Simulation summary

[PBEsol+SOC] IrGaGe (F-43m): calculated band gap = 0.00 eV
[HSE06+D3(BJ)] BiInS3 (Cmc21): calculated band gap = 2.29 eV; vs experiment: BiInS3 (Pnma): band gap = 1.3 eV (film, 500 nm, optical absorption)
[r²SCAN] ScGaAl2N4 (Cmmm), at 16 GPa: calculated band gap = 2.61 eV
[r²SCAN] MgZn5Se6 (P3m1), at the lattice parameters of MgZn5S6: calculated band gap = 2.61 eV
[B1WC] SrGe2Br5Cl (Cm): calculated band gap = 3.44 eV
[evGW@r2SCAN] ordered In0.25Ga0.75N (R3m), [1-100]–[11-20] shear strain: +1.5%: calculated band gap = 1.79 eV; vs experiment: In0.25Ga0.75N (alloy, P63mc): band gap = 2.55 eV (film, 105 nm, 295 K, optical transmission)
[PBEsol+SOC] ScHf3Nb2 (P-62m): calculated band gap = 0.00 eV
[GGA-PBEsol] H4PbNCl3 (R3), at 12 gigapascals: calculated band gap = 3.36 eV
[HSE] aluminum diboride (AlB2) (P6/mmm), -1.2% axial strain in the [11-20] direction: calculated band gap = 0.00 eV
[HSE] ordered Sc0.2Al0.8N (I-4m2), -0.75% axial strain in the [100] direction: calculated band gap = 3.79 eV; vs experiment: Sc0.2Al0.8N (wurtzite, P63mc): band gap = 5.4 eV (film, optical absorption)
[HSE] full-Heusler TiFe2Sn, [001]–[110] shear strain: +1.8%: calculated band gap = 1.53 eV
[DSH] zirconia (ZrO2) (Pca2_1): calculated band gap = 6.47 eV; vs experiment: ZrO2 (phase not stated): band gap = 5.8 eV
[DD-RSH-CAM] SnO (Pmn21), +1.2% shear strain between [100] and [001]: calculated band gap = 2.37 eV; vs experiment: unstrained SnO (P4/nmm): band gap = 0.7 eV
[GGA-PBEsol] Sc3C2 (P-3m1), at 15 gigapascals: calculated band gap = 0.00 eV
[HSE] ordered In0.5Al0.5Sb (R3m), at the lattice parameters of InGaSb2: calculated band gap = 1.04 eV
[GGA-PBEsol] Sc4Au3In (R-3m), at 1.5 GPa: calculated band gap = 0.00 eV
[DD-r2SCANH] Ba2CaZn3O3S3 (R3), -4.5% biaxial strain in the (0001) plane: calculated band gap = 4.81 eV
[HSE] Nb4CuAl (I422): calculated band gap = 0.00 eV
[DD-r2SCANH+SOC] BeHgZn3S5 (R3m): calculated band gap = 2.40 eV
[MS2] SnPbAuI7 (P1): calculated band gap = 1.09 eV
[r²SCAN] ScSbFe2O6 (R3), at the lattice parameters of ScSbNi2O6: calculated band gap = 0.00 eV
[r2SCAN+D4] ordered Zn0.5Mg0.5S (P4/mmm): calculated band gap = 0.18 eV
[HISS] aluminum telluride (Al2Te3) (Imm2): calculated band gap = 1.99 eV; vs experiment: Al2Te3 (hexagonal, P63mc): band gap = 2.3 eV
[HSE] AgYAl4 (Immm), at the lattice parameters of MgYAl4: calculated band gap = 0.00 eV